Computed values

At the rSCAN level, tetragonal Zr2TaSb (P4/mmm, no. 123) shows a mean atomic volume of 21 Å3/atom.

According to r2SCAN, tetragonal Al2GeSe (I-42d, no. 122) (biaxially strained by -2.4% in the (001) plane) has an average electron effective mass of 0.33 m0.

According to PET-OMAD-S (machine-learned potential), hexagonal Nb4Ga3 (P6/mmm, no. 191) (+1% [1-100] uniaxial strain) has an E_strained − E_unstrained of 0.853 meV/atom and an applied uniaxial stress (σ > 0 for tension) of 1.709 GPa.

At the PET-OMat-S (machine-learned potential) level, W2Zr3C5 (R-3m) shows a softest optical mode frequency at q = 0 (negative if unstable) of 76.67 cm-1.

According to rVV10, SiSn (P3m1) has an average electron effective mass of 0.12 m0.

According to SCAN+rVV10, tetragonal SrCaCr2O8 (I-4m2, no. 119) has a mean atomic volume of 14 Å3/atom.

At the SCAN level, tetragonal ZrPt6Ag (P4/mmm, no. 123) shows a N(E) within ~0.2 eV of EF of 0.825 states/eV per atom.

According to PBEsol, Sr2PtCoSi2 (P-4m2) (+0.8% biaxial strain in the (001) plane) has a mean atomic volume of 23 Å3/atom.

According to vdW-DF-cx, cubic TiMn4Al (F-43m, no. 216) has a N(E) within ~0.2 eV of EF of 1.314 states/eV per atom.

At the mBEEF level, dimorphite (As4S3) (Pnma) (+0.5% biaxial strain in the (001) plane) shows an average electron effective mass of 1.28 m0.

According to HSE06, trigonal Au4Ga3Bi3 (P3m1, no. 156) (biaxially strained by +1% in the (0001) plane) has a theoretical band-gap energy of 0.0 eV.

According to AM05, trigonal CoAg2Cu3Sn6 (P3m1, no. 156) has a formation energy of 0.0 eV/atom.

At the PET-MAD-S 1.6+D3(BJ) (machine-learned potential) level, triclinic C4H5BrAtN3 (P-1, no. 2) shows a mean atomic volume of 15 Å3/atom.

At the OFR2 level, tetragonal Ca2TiS2Se2 (I4/mmm, no. 139) (at the lattice parameters of Ca2HfS2Se2) shows a N(E) within ~0.2 eV of EF of 0.191 states/eV per atom.

According to r2SCAN, Cr3Si-type V3Pt (-1% [111] uniaxial strain) has an a-axis length of 4.783 Å, a crystal density of 10.56 g cm⁻³, a nearest-neighbor distance averaged over all atoms of 2.460 Å, a shortest center-to-vertex distance in the Pt coordination polyhedron of 2.666 Å, a first-shell Pt bond distance (max.) of 2.681 Å and an average strain perpendicular to the loading direction of 0.334 %. Measurements on unstrained V3Pt (A15, Pm-3n) find a = 4.814 Å.

According to N12, triclinic SrAg2BiF8 (P-1, no. 2) has a N(E) within ~0.4 eV of EF of 0.537 states/eV per atom.

At the r2SCAN level, monoclinic TiMo4Al (C2/m, no. 12) (-1.5% [001] uniaxial strain) shows a first-shell Mo bond distance (max.) of 3.286 Å and an average strain perpendicular to the loading direction of 0.428 %.

According to r²SCAN+rVV10, monoclinic Ge3Si4C3 (Cm, no. 8) (at a pressure of 16 GPa) (remark: doubtful: the k-mesh, or the interpolation on it, may be too coarse) has a N(E) within ~0.2 eV of EF of 0.109 states/eV per atom.

According to r²SCAN+D3(BJ), C4H20Cl6Ir2O6 (P-1) (-1.6% biaxial strain in the (001) plane) has a first-shell H bond distance (max.) of 1.089 Å and a lattice strain perpendicular to the (001) planes of 1.629 %.

According to PET-OMat-S (machine-learned potential), orthorhombic Sn2PbCdSe4 (Cmmm, no. 65) has a formation energy of -0.5 eV/atom.

According to r2SCAN, tetragonal Pd5Cu4 (I4/mmm, no. 139) has an a-axis length of 8.106 Å, a c-axis length of 3.700 Å, a crystal density of 10.74 g cm⁻³, a nearest-neighbor distance averaged over all atoms of 2.636 Å, a shortest center-to-vertex distance in the Pd coordination polyhedron of 2.634 Å and a first-shell Pd bond distance (max.) of 2.802 Å.

According to r2SCAN, trigonal SrAg2SeTe (P3m1, no. 156) has an average electron effective mass of 0.14 m0.

According to r2SCAN, orthorhombic ZrPd6Ga (Amm2, no. 38) (biaxially strained by +1.5% in the (001) plane) has a N(E) within ~0.4 eV of EF of 0.408 states/eV per atom, an E_strained − E_unstrained of 5.955 meV/atom and a ⟨σ∥⟩ (tension positive) of 4.093 GPa.

According to r²SCAN+rVV10, tetragonal TiIr (+1.6% [110] uniaxial strain) has a mean atomic volume of 15 Å3/atom. In experiments on unstrained TiIr (P4/mmm), the volume is 15.21 Å³/atom (diffraction).

At the MS0 level, orthorhombic Au2Cu2SnBi (Cmcm, no. 63) (remark: doubtful: it includes the strain energy of another functional's geometry) shows a formation energy of -0.1 eV/atom.

At the PET-OMat-S (machine-learned potential) level, K2FeSe2 (Ibam) shows a mean atomic volume of 30 Å3/atom.

At the r²SCAN+SOC level, rhombohedral Cu3Se2 (R32, no. 155) shows a mean atomic volume of 17 Å3/atom. In the lab, Cu3Se2 (P-421m) shows a volume of 17.54 Å³/atom (diffraction).

According to LDA, triclinic Cu2CdGeSeS3 (P1, no. 1) (50% unlike-species pairs, P1 ordering) (remark: doubtful: it includes the strain energy of another functional's geometry) has a ΔE relative to the Cm ordered structure (67% unlike pairs) of 16.71 meV/atom.

At the r2SCAN level, monoclinic LuY5Bi6 (C2/m, no. 12) shows a formation energy of -1.1 eV/atom.

According to HSE12s, Ba2Sr2SiGe (P-4m2) (remark: doubtful) has a hole effective mass (harmonic mean over directions) of 0.614 m0.

At the r2SCAN level, TaMo15 (Pm-3m) (+1.5% biaxial strain in the (001) plane) shows a N(E) within ~0.4 eV of EF of 0.574 states/eV per atom and a ⟨σ∥⟩ (tension positive) of 8.068 GPa.

According to r2SCAN, monoclinic ScCrW4 (Cm, no. 8) (at a pressure of 1.5 GPa) has a mean atomic volume of 16 Å3/atom.